chalcopyrite CdSnAs₂ (I4̄2d)
functional: HSE06 hybrid DFT
calculated band gap: 0.23 eV
measured: band gap = 0.23 eV (chalcopyrite, infrared absorption)

tetragonal BaCo₂Ge₂ (I4/mmm)
functional: r2SCAN meta-GGA
calculated band gap: 0.00 eV

triclinic YGaI₂Cl₂ (P1̄)
functional: DD-r2SCANH
calculated band gap: 3.39 eV

tetragonal LiAlTiSe₄ (I4̄)
functional: HSE06 hybrid DFT
calculated band gap: 2.48 eV

tetragonal AuGaCl₄ (I4̄)
functional: r2SCAN meta-GGA
calculated band gap: 2.50 eV

Hg2Mn2STe3 (Pmmm)
functional: GAM
calculated band gap: 0.00 eV

monoclinic Au₂GaSe₃ (Cc), in the unit cell of Au₂GaTe₃
functional: DFT (PBEsol)
calculated band gap: 0.00 eV

tetragonal BaCu₂O₂ (I4₁/amd), uniaxially strained by +2% along [001]
functional: optB88-vdW
calculated band gap: 1.82 eV

tetragonal Ta₂Rh₂In (I4/mmm)
functional: HSE12s
calculated band gap: 0.00 eV

monoclinic LiBiO₂ (P2₁/m)
functional: PBE0
calculated band gap: 4.18 eV

orthorhombic W₂Co₂Ni₃ (Cmmm)
functional: HSE06 hybrid DFT
calculated band gap: 0.00 eV

Ba2Al2O5 (P4/mmm), on the lattice of Ba2Sc2O5
functional: DD-PBE0
calculated band gap: 2.79 eV

tetragonal CdPb₄S₃Se₂ (I4/mmm)
functional: r2SCAN+rVV10+SOC
calculated band gap: 0.62 eV

TiCo6Ge6 (P6/mmm), -2.25% uniaxial strain along [0001]
functional: HSE06 hybrid DFT
calculated band gap: 0.00 eV

tetragonal CaNiSn (P4/nmm), uniaxial strain ∥ [001]: +2%, transverse dimensions constant
functional: r2SCAN meta-GGA
calculated band gap: 0.00 eV

tetragonal InSe (I4/mmm), (001)-plane biaxial strain: +0.5%
functional: HSE06 hybrid DFT
remark: doubtful
calculated band gap: 0.23 eV
measured: unstrained InSe (γ, R3m): band gap = 1.26 eV (single crystal, 300 K, direct)

cubic NiSeTe (P2₁3), at 5 GPa
functional: r2SCAN meta-GGA
calculated band gap: 0.00 eV

Hf2MnIr2NiAl2 (P-4m2), on the lattice of Ti2MnIr2NiAl2
functional: DFT (PBEsol)
calculated band gap: 0.00 eV

orthorhombic Ir₂PtMn (Pmmm)
functional: HSE06 hybrid DFT
calculated band gap: 0.00 eV

orthorhombic Cs₄AuH₃ (Fmmm), Fmmm ordering
functional: HSE06 hybrid DFT
calculated band gap: 2.58 eV

orthorhombic tridymite (SiO₂) (C222₁), uniaxially strained by -1% along [100]
functional: HSEsol
calculated band gap: 7.38 eV
measured: unstrained SiO2 (P3221): optical gap = 9.65 eV (low-loss EELS onset)

rhombohedral In₂B₂Al₃As₇ (R3m), (0001)-plane biaxial strain: -2%
functional: r2SCAN meta-GGA
calculated band gap: 0.00 eV

Hg4ZnSeTe4 (R3m), +0.5% uniaxial strain along [0001]
functional: DFT-LDA
calculated band gap: 0.00 eV

ZrHf4Co (P4/mmm)
functional: HSE12
calculated band gap: 0.00 eV